Within DSH+SOC, NbAlSr₂O₆ in I4/m (under uniaxial strain of -2.4% in the [110] direction) is found to have a calculated min. direct gap of 5.809 eV.

Within GGA-PBEsol, MgGeN₂ in R3̄m (ε_biax = -1% in the (101̄0) plane) is found to have a calculated min. direct gap of 2.915 eV. Measurements on MgGeN2 (Pna21) find a band gap of 4.28 eV (film, optical transmittance).